Computed values

| Formula | Symmetry | Case | Theory | Remark | Result | measured |
|---|---|---|---|---|---|---|
| HfTi5CN5 | Cm, #8 | under uniaxial strain of -0.5% in the [100] direction | PBE | - | a 13.30 angstrom; b-axis lattice constant 3.054 angstrom; lattice parameter c 6.104 angstrom; ρ 6.872 g/cm^3; mean nearest-neighbour distance 2.107 angstrom; shortest Hf–neighbor distance in the first coordination shell 2.194 angstrom | - |
| Nb2CrS6 | - | atomically thin sheet | PBE | doubtful | mean density of states in a window of roughly ±0.2 eV centred on E_F 0.275 states/eV per atom | - |
| AlZr | R-3m, #166 | - | RPBE | - | mean density of states in a window of roughly ±0.2 eV centred on E_F 0.879 states/eV per atom; mean Fermi velocity ⟨v_F⟩ 4.039 10⁵ m/s | - |
| In5N2P3 | Imm2, #44 | - | PBEsol | - | longest P bond length in the first coordination shell 2.553 angstrom | - |
| cubic perovskite NbSrO3 | Pm-3m, #221 | under uniaxial strain of -1.5% in the [110] direction | PBE | without LO-TO splitting | maximum zone-center phonon frequency (no LO-TO splitting) 597 cm⁻¹ | - |
| HfO2 | P42/nmc | at 4 GPa | PBE0@PBE | - | calculated electronic band gap 7.21 eV | HfO2 (phase not stated) at ambient pressure: band gap 5.6 eV |
| Cr2F3Cl3 | - | atomically thin sheet, uniaxial strain ε_yy = +0.8%, y in-plane and ⊥ shortest lattice vector | MACE-MPA-0 (machine-learned potential) | - | E_strain 0.304 meV atom⁻¹; in-plane uniaxial stress (+ tensile, − compressive) 0.334 N/m | - |
| NaSb | P21/c, #14 | - | PBE | - | atomic volume 30.4 Å3/atom | volume 29.80 Å³/atom (diffraction) |
| W2ReMoO8 | - | sheet, -0.75% biaxial strain in its plane | PBEsol | - | mean nearest-neighbour distance 2.018 angstrom; out-of-plane distance between the outermost atoms 2.450 angstrom; shortest O–neighbor distance in the first coordination shell 2.015 angstrom; longest O bond length in the first coordination shell 2.041 angstrom | - |
| ZnCsCl3 | R-3m, #166 | - | SevenNet-0 (machine-learned potential) | - | ΔE_f -1.56 eV per atom | - |
| cubic rubidium hexafluorosilicate | Fm-3m, #225 | - | PBE | - | low-frequency dielectric constant 5.9 | - |
| MoNbSe2Te2 | - | atomically thin sheet | r²SCAN | - | mean density of states in a window of roughly ±0.2 eV centred on E_F 0.413 states/eV per atom | - |